formula, space group, functional, remark, theoretical band gap [eV], observed
stillwellite-type SrBAsO5, -, GW (G0W0@r2SCAN), -, 7.03, -
VSe3, P21/m, HSE06, -, 0.75, -
ScFeRu2C, P4/mmm, r²SCAN, -, 0.00, -
Gd3Pt2Si4, C2/m, r²SCAN, -, 0.00, -
Ni5Pd2, Ibam, HSE06, -, 0.00, -
SrNiOsO6, P312, HSE06, -, 1.20, -
Sr4As2O, P21/m, HSE06, -, 0.85, -
Hf2ZrGeO8, I-42m, HSE06, -, 6.01, -
C2H6FeO6, P21/c, r2SCAN+U+rVV10, -, 2.91, -
Na4Y3AsS8, R-3m, HSE06, -, 2.73, -
CdP3, Pmmn, HSE06, -, 0.00, -
Sr4AuN, I41/a, r²SCAN, -, 0.00, -
CsGdCdS3, Cmcm, HSE06, -, 3.76, -
BaZnO2, Pna21, HSE06, -, 3.77, -
CoPuF5, C2/c, HSE06, -, 3.88, -
CuGaO2, Pna21, HSE06, -, 1.56, "band gap 1.47 eV (powder, diffuse reflectance absorption edge)"
NaBeCrTe3, Cmcm, HSE06, -, 0.00, -
Cd2SnGeP4, I-4, HSE06, -, 1.40, -
Ca2YbBN3, P4/mmm, HSE06, -, 0.00, -
Tb2ErIn3Te6, C2/m, HSE06, 4f levels left out, 0.17, -
Fr2YInBr6, Fm-3m, HSE06, -, 3.50, -
PbCdF6, P-31c, HSE06, -, 4.30, -
ZnCrSF5, P1, HSE06, -, 2.61, -
Ca5Cu2Sn, I4/mcm, r²SCAN, -, 0.00, -